Computed values

| Crystal | Space group | System | Method | Result | measured |
|---|---|---|---|---|---|
| Bi5TlB10O24 | Pc | (010) surface plane | HSE06, with the vacuum from r2SCAN+rVV10 | electron affinity by HSE06 at the most stable face 5.42 eV | - |
| nickel thallium aluminum telluride Ni18TlAl12Te2 | P4/mmm | - | r2SCAN | volume 13.3 Å³/atom | - |
| ZrMnGe | Pnma | - | r2SCAN | shear modulus 85 GPa; Young's modulus 207 GPa | - |
| TiGe2F8 | C2/m | - | r2SCAN+U+rVV10 | volume 14.2 Å³/atom | - |
| Fe2NiPt2Al | P2/m | - | r2SCAN | bulk modulus 198 GPa | - |
| NaGdRu3Si2As | P4/nmm | - | r2SCAN | shear modulus 55 GPa; Young's modulus 139 GPa | - |
| radium hafnium nitride RaHfN2 | R-3m | - | r2SCAN+rVV10 | density 11.09 g/cm³; energy above competing phases 278 meV/atom; cohesive energy 5.74 eV/atom | - |
| BiCuOS (bismuth copper oxysulfide) | P4/nmm | - | HSE06 | computed least direct gap 1.62 eV | band gap 1.1 eV (tetragonal ZrCuSiAs type, powder, 300 K, UV-Vis diffuse reflectance) |
| bismuth aluminum oxide BiAlO4 | Cmmm | - | r2SCAN+rVV10 | bulk modulus 199 GPa | - |
| bismuth gallium selenide BiGaSe3 | Ama2 | - | HSE06 | computed band gap 1.90 eV | - |
| Ga2MgGeO6 | R3 | - | r2SCAN | net magnetic moment 0.00 μB/atom | - |
| tantalum molybdenum telluride TaMoTe4 | Pmn2_1 | - | r2SCAN+D4 | bulk modulus 46 GPa | - |
| dysprosium uranium oxide DyUO4 | Fd-3m | - | r2SCAN | density 10.10 g/cm³; energy above competing phases 26 meV/atom | - |
| InTlTeO6 | P4_2nm | - | r2SCAN+rVV10 | bulk modulus 170 GPa | - |
| delafossite silver aluminum oxide | R-3m | - | r2SCAN | formation energy -2.18 eV/atom | - |
| Ni8Ge8Te7SeO48 | P312 | - | r2SCAN+U | density 6.13 g/cm³; energy above competing phases 29 meV/atom | - |